First-principles data

According to r2SCAN, SnTiO₄ (space group I-4m2, no. 119) (remark: doubtful: it includes the strain energy of another functional's geometry) has a ΔH_f of -2.51 eV atom⁻¹.
In the lab, Sn (I41/amd) shows a Young's modulus of 50 GPa. In the lab, Sn (tetragonal, I41/amd) shows a shear modulus of 20.4 GPa (polycrystal). According to GFN1-xTB (tight binding), hexagonal diamond Sn (space group P63/mmc) has a Voigt–Reuss–Hill shear modulus of 21.09 GPa, an aggregate Young's modulus Y (VRH) of 56.40 GPa, an elastic stiffness constant C11 of 89.04 GPa, an elastic stiffness constant C12 of 47.33 GPa, an elastic stiffness constant C13 of 37.47 GPa and an elastic stiffness constant C33 of 97.37 GPa.